Computed values

Formula & Case & Method & Result & measured \\
\hline
gray tin (Sn) & -2.4% uniaxial strain along [110] & r2SCAN & mass per unit volume 5.632 g/cm³; average nearest-neighbor distance ⟨d$_{NN}$⟩ 2.826 Å; minimum first-shell distance around Sn 2.826 Å; longest Sn bond length in the first coordination shell 2.841 Å; average lateral strain 0.628 % & unstrained Sn (α (gray), Fd-3m): density = 5.77 g/cm³ (293 K) \\
chalcopyrite ZnSiAs$_2$ & - & LDA & theoretical energy band gap 1.14 eV & band gap = 1.7 eV \\